Calculations on ScMn2Co4Ga (111) (P4/mmm, tetragonal) with DFT (r2SCAN) yield a surface energy per unit area of 1.96 J m⁻².

Calculations on BiTh3Te2 (P-3m1, trigonal) (spin-orbit: if heavy) with the Boltzmann equation for a metal (r2SCAN, scaled by Ziman's formula, with PBEsol's spin-orbit correction) yield a phonon-limited resistivity at 77 K from the Ziman formula (r2SCAN, including any spin-orbit correction) of 4.55 μΩ·cm.

Calculations on TiIr2B2 (C2/m) (no spin) with DFT (r2SCAN) yield a V/N of 11.5 Å³ per atom.

With r2SCAN+rVV10, we obtain for Hg2Sn17 (111) (Fd-3m, cubic) a surface energy per unit area of 0.54 J m⁻².

Calculations on Pb4La2O7 (P-1, triclinic) with r2SCAN with independent particles and HSE06's gap, where absorption reaches 1 per μm (remark: by direct transitions alone, 0.09 eV above the indirect gap) yield a photon energy at α = 1 × 10⁴ cm⁻¹ of 3.50 eV.

Calculations on RhTa5O14 (P-1) with r2SCAN+rVV10 yield a formation energy per atom of -2.85 eV/atom.

Calculations on KSbS2 (C2/c) (temperature: 600, bands: hse06, doping: 21) with r2SCAN's bands fitted to HSE06's (with spin-orbit coupling) yield a bandgap of the input band structure (HSE06 with spin-orbit coupling, negative if the bands overlap) of 2.13 eV.

With DFT (r2SCAN), we obtain for Dy3GaO6 (Cmc21) an aa component of the lattice thermal conductivity tensor at room temperature (BTE with r2SCAN force constants) of 5.65 W/m-K, a lattice contribution to the thermal conductivity along b at room temperature (Boltzmann transport, r2SCAN meta-GGA) of 4.91 W/m-K, a c-axis κ_lat at room temperature from first-principles Boltzmann transport (r²SCAN) of 7.29 W/m-K, a Λ_50 at room temperature (phonon BTE, r2SCAN) of 72.6 nm, an average lattice thermal conductivity κ_L at room temperature without isotope scattering (Boltzmann transport equation, r2SCAN) of 5.97 W/m-K and a fractional four-phonon contribution to the inverse lifetime of heat-carrying phonons at room temperature from Boltzmann transport theory at the r2SCAN level of 5.0 %.

Calculations on Ti3C2N (Immm) with DFT (r2SCAN) yield a magnetic moment per atom of 0.00 μ_B/atom.

Calculations on Ti4SiC3 MAX phase (10-16) with DFT (PBEsol) yield a surface energy per unit area of 3.00 J m⁻².

With DFT (r2SCAN), we obtain for Co3Pt (Pm-3m, cubic) a bulk modulus K of 208 GPa.

Calculations on Ga2Te5 (digallium pentatelluride) (Pnnm, orthorhombic) with r2SCAN+rVV10 yield a lattice contribution to the thermal conductivity at room temperature, maximized over direction (Boltzmann equation, r2SCAN functional) of 4.91 W/m-K.

With r2SCAN+U, we obtain for ZnCr(BO3)2 (R-3, rhombohedral) a bulk modulus K of 181 GPa.

Calculations on KCo2As2 (I4/mmm, tetragonal) with phonons alone in r2SCAN, at 300 K yield a r2SCAN electron mean free path at room temperature of 10.7 nm.

With r2SCAN with the coupling to phonons, we obtain for Sr2Pt2Au (Immm, orthorhombic) an electronic specific heat coefficient γ calculated with r2SCAN of 4.84 mJ/(mol K²).

Calculations on Ta4O (111) (I4/mmm, tetragonal) with DFT (PBEsol) yield a work function of 3.65 eV.

Calculations on InSn (I41md, tetragonal) with DFT (r2SCAN) yield a hyperbolic bandwidth of 0.00 eV, a chroma of 1, a lightness index L* of 94, a CIELAB a* of 0.00, a yellowness (b*) of -1 and a lowest principal plasma energy of 7.50 eV.

Calculations on BaTi2SnO6 (R3m, rhombohedral) with r2SCANh yield a high-frequency relative permittivity of 5.66, a lowest Γ-point optical vibrational wavenumber of 64 cm-1 and a max. Gamma-point phonon frequency (incl. LO/TO splitting) of 827 cm-1.

Calculations on Sn7Ir3O20 (Cmmm, orthorhombic) with DFT (r2SCAN) yield a formation energy per atom of -1.53 eV/atom.

Calculations on YZr2Co2NiSb3 (P3m1, trigonal) with DFT (r2SCAN) yield a magnetic moment per atom of 0.00 μ_B/atom.

When ZnF2 (P42/mnm) is measured, the volume is 11.55 Å³/atom (diffraction). With DFT (r2SCAN), we obtain for ZnF2 (Pa-3) a V/N of 10.5 Å³ per atom.

Calculations on W2Si3P6Se (P3m1, trigonal) with hybrid DFT (HSE06) yield a calculated band gap E_g of 1.10 eV.

Calculations on Nb6IrAl (211) (Pm-3, cubic) with DFT (r2SCAN) yield a work function of 4.01 eV.

With DFT (r2SCAN), we obtain for Be2B2O5 (Cmc21, orthorhombic) a V/N of 7.2 Å³ per atom.